First-principles data

crystal	space group	system	lab value	functional	remark	result
Na4K2I5Cl	C2/m, monoclinic	shear strain of +3.6% between the [010] and [001] directions	-	HSE06	-	m_h* (harmonic average over directions) 0.995 mₑ; E(ε) − E(0) 0.968 meV per atom; shear stress 0.245 GPa
antiperovskite Sr3GeO	Pnma, orthorhombic	-2.4% strain applied along the [010] axis	unstrained Sr3GeO (Pnma): volume 25.73 Å³/atom (diffraction)	PBEsol	-	cell volume per atom 24.9 Å³ per atom
InGa2TiP4	P-42m, tetragonal	-	-	HSE06	doubtful	theoretical bandgap energy 0.81 eV
Sc8AsP3Se4	R-3m, rhombohedral	-	-	r2SCAN	-	E_form -1.85 eV per atom
SrCo6As2	P4/mmm	-	-	PBEsol+DMFT	-	largest lasting magnetic moment of any d shell in the paramagnetic regime 1.145 μ_B; maximum instantaneous local moment of a d shell 1.683 μ_B; quasiparticle mass renormalization 2.509
PdC2O4	P21/c, monoclinic	keeping the NiC2O4 lattice	-	PBEsol+DMFT	-	theoretical bandgap energy 0.59 eV
C4H6O2Se2	P-1, triclinic	keeping the C4H6O2S2 lattice	-	rVV10	-	CBM effective mass 3.21 mₑ
ordered NaIn0.5Ga0.5Se2	Amm2, orthorhombic	-	-	sX-LDA	doubtful	m_h* (harmonic average over directions) 1.372 mₑ
CrRu2ZnHg	Pmmn, orthorhombic	-	-	PET-OMat-S (machine-learned potential)	without LO-TO splitting	highest optical phonon frequency at Γ 281 cm-1
ordered ScAs0.5Sb0.5	P4/mmm, tetragonal	P2/m ordering, 67% unlike pairs	-	r2SCAN	-	density of states within about 0.4 eV of the Fermi energy 0.136 states/eV per atom; E − E(R-3m ordering) 48.82 meV per atom
CoNi8	I4/mmm, tetragonal	-	-	r2SCAN	-	density of states within about 0.2 eV of the Fermi energy 1.034 states/eV per atom; spin polarization ratio near the Fermi energy -72.63 %; largest on-site spin moment 2.005 μ_B
Y3Pd2Cd	P4/mmm, tetragonal	-	-	SevenNet-0 (machine-learned potential)	-	Hill-averaged shear modulus G_H 17.18 GPa; E_Hill 47.78 GPa; second-order elastic constant C11 92.95 GPa; second-order elastic constant C12 63.20 GPa; second-order elastic constant C13 62.85 GPa; second-order elastic constant C33 88.88 GPa
Nb2WReS8	Pm, monoclinic	-	-	HSE06	-	theoretical bandgap energy 0.00 eV
SnSeTe	I212121, orthorhombic	-	-	evGW@r²SCAN	-	theoretical bandgap energy 2.36 eV
In2TiF6	P-3m1, trigonal	+0.8% strain applied along the [1-100] axis	-	HSE06	-	theoretical bandgap energy 3.97 eV
CdZnSe2	P3m1	-	-	SCAN	doubtful: it includes the strain energy of another functional's geometry	E_form -0.71 eV per atom
Ti2Co3NiSiGe3	P1, triclinic	-1% strain applied along the [100] axis	-	r2SCAN	-	a-axis length 5.127 Å; b 5.186 Å; lattice parameter c 5.640 Å; density 7.173 g/cm³; average nearest-neighbor distance 2.339 Å; shortest Ti–neighbor distance in the first coordination shell 2.775 Å
TiCo4Ir	F-43m, cubic	-	-	MACE-MPA-0 (machine-learned potential)	-	speed of sound (longitudinal, polycrystalline) 5.533 km/s; transverse sound velocity v_t of the polycrystalline aggregate 2.894 km/s; Θ_D (elastic) 418.0 K
LiSr2CuO4	P4/mmm, tetragonal	-	-	vdW-DF2	-	lowest optical phonon frequency at Γ (imaginary shown as negative) 105.0 cm-1
Ca2MgAsN	P4/mmm, tetragonal	-	-	HSE06	without LO-TO splitting	highest optical phonon frequency at Γ 542 cm-1
C2N2O6S2	C2/c, monoclinic	external pressure of 6 GPa	-	rVV10	-	lowest optical phonon frequency at Γ (imaginary shown as negative) 80.53 cm-1
CaAuAs	P-6m2, hexagonal	+1.2% strain applied along the [1-100] axis	-	PBEsol+D3(BJ)	-	density of states within about 0.2 eV of the Fermi energy 0.314 states/eV per atom; mean magnitude of the group velocity on the Fermi surface 4.708 10⁵ m/s; E(ε) − E(0) 1.076 meV per atom; uniaxial stress (tension positive) 1.318 GPa
Cu2HgSiSTe3	Cm, monoclinic	-	-	SevenNet-0 (machine-learned potential)	-	E_form -0.19 eV per atom
WAlO4	C2/m, monoclinic	+3% biaxial strain parallel to (100)	-	LDA	doubtful	CBM effective mass 2.04 mₑ